| Compound | Space group | Functional | K_0 [GPa] | observed |
|---|---|---|---|---|
| Ti2MnCo | P4/mmm | MACE-MPA-0 (machine-learned potential) | 170 | - |
| YScIn2N4 | Pmm2 | PET-OMat-S (machine-learned potential) | 158 | - |
| ordered PbTe0.25S0.75 | Pm-3m | PBEsol | 56 | - |
| SnSi3S4Se4 | P1 | MACE-MPA-0 (machine-learned potential) | 20 | - |
| Li2TaNbO6 | R3 | r²SCAN | 125 | - |
| GaAl2As3 | Imm2 | PBE | 65 | - |
| ZrMo2N3 | Cmc2_1 | MACE-MPA-0 (machine-learned potential) | 283 | - |
| La2TeSO2 | Aem2 | MACE-MPA-0 (machine-learned potential) | 83 | - |
| ZnSiPAs | R3m | PET-OMat-S (machine-learned potential) | 66 | - |
| NbSnS4 | P2/m | PBE+D3(BJ) | 39 | - |
| Ta2W2Mo | Fmm2 | PET-MAD-S 1.6 (machine-learned potential) | 182 | - |
| AlInGa2O6 | Cm | MACE-MPA-0 (machine-learned potential) | 132 | - |
| In3Al2GaAs3Sb3 | P31m | PET-OMat-S (machine-learned potential) | 44 | - |
| Bi3SbSeS2Te3 | Cm | PET-MAD-S 1.6+D3(BJ) (machine-learned potential) | 30 | - |
| TiCu | Amm2 | SevenNet-0 (machine-learned potential) | 107 | - |
| Cs2AgInBrCl5 | I4mm | PBEsol | 32 | - |
| Ni2GeSi | Pmc21 | PET-OMat-S (machine-learned potential) | 148 | - |
| GeSiO4 | Pmmm | SevenNet-0 (machine-learned potential) | 253 | - |
| YNbO4 | P2/c | SevenNet-0+D3(BJ) (machine-learned potential) | 145 | - |
| HfZrGe2O8 | I-4 | r²SCAN | 233 | - |
| Li3Ag | Fm-3m | PBEsol | 28 | - |
| NiCu2Al | R-3m | EAM (force field) | 77 | - |
| ordered MoAs0.5P0.5 | Pmn2_1 | PBE | 183 | - |
| Al3Ga2P3As2 | Cm | PET-OMat-S (machine-learned potential) | 73 | - |
| NaLi7HfO6 | P1 | SevenNet-0 (machine-learned potential) | 73 | - |
| Ti2NbVO8 | P1 | PET-OMat-S (machine-learned potential) | 160 | - |
| NbW2CrP2 | P4mm | PET-OMat-S (machine-learned potential) | 201 | - |
| zinc-blende CdSe | F-43m | PET-MAD-S 1.6 (machine-learned potential) | 48 | CdSe (wurtzite, P63mc): bulk modulus 53 GPa |
| CuInSe2 | P-4m2 | PBEsol | 64 | CuInSe2 (chalcopyrite, I-42d): bulk modulus 53.6 GPa |
| Rh | Fm-3m | PET-OMAD-S (machine-learned potential) | 275 | bulk modulus 270.4 GPa (300 K) |
| ordered Ta0.2Nb0.8N | P-6m2 | PET-OMAD-S (machine-learned potential) | 300 | - |
| ordered Si0.5Sn0.25Ge0.25 | P-4m2 | GFN1-xTB (tight binding) | 74 | - |